First-principles data

Calculations on body-centered cubic Ta with r2SCAN yield an incompressibility of 202 GPa. Experiment gives it a bulk modulus of 196 GPa (single crystal, 298 K, ultrasonic pulse superposition).

Calculations on AgAl5 (C2/m) with LDA (VWN) yield a D(E) averaged from about 0.2 eV below to about 0.2 eV above EF of 0.344 states/eV per atom.

With PBEsol, we obtain for LuIn2GaO6 (R3) (remark: doubtful: it includes the strain energy of another functional's geometry) an enthalpy of formation of -2.22 eV per atom.

With PW91, we obtain for GeBi2Sb2Se7 (P3m1) a calculated band gap Eg of 0.15 eV.

With PBE, we obtain for Cd2MgS2Se (P3m1) a ρ_calc of 4.140 g/cm3, an average distance from each atom to its closest neighbor of 2.537 Å, a unit-cell edge length a of 4.200 Å, a c of 10.30 Å and an average nearest-neighbor distance at the 4-coordinate Mg site of 2.506 Å.

With PBEsol, we obtain for ScNbO4 (Cmmm) a lowest optical-branch frequency at the BZ center (negative for an imaginary mode) of -113.0 cm⁻¹ and a ⟨ε∞⟩ of 5.826.

Calculations on NbWMo2S8 (Imm2) with GFN1-xTB (tight binding) (remark: doubtful: it relaxed to a cell whose proportions differ from the given one's by over 8%; without LO-TO splitting) yield an ω_max(Γ) of 407 cm⁻¹.

With r2SCAN, we obtain for α-alane (AlH3) ([0001] axis strained uniaxially by -1%) (remark: without LO-TO splitting) an ω_max(Γ) of 2069 cm⁻¹.

With SevenNet-0 (machine-learned potential), we obtain for Co4NiSi10 (Immm) (external pressure of 4 GPa) an average volume per atom of 12.6 A^3/atom.

Calculations on Sc2YN3 (I4/mmm) with LDA yield a ρ_calc of 5.078 g/cm3, an average distance from each atom to its closest neighbor of 2.198 Å, a unit-cell edge length a of 3.248 Å, a c of 13.69 Å and an average nearest-neighbor distance at the 6-coordinate Y site of 2.317 Å.

With LDA, we obtain for CdI2-type TiTe2 (biaxially strained by +3% in the (0001) plane) (remark: without LO-TO splitting) an ω_max(Γ) of 269 cm⁻¹.

With r2SCAN, we obtain for 2H-SiC (wurtzite input cell) (remark: doubtful: it includes the strain energy of another functional's geometry) an E − EZB of 3.77 meV atom⁻¹.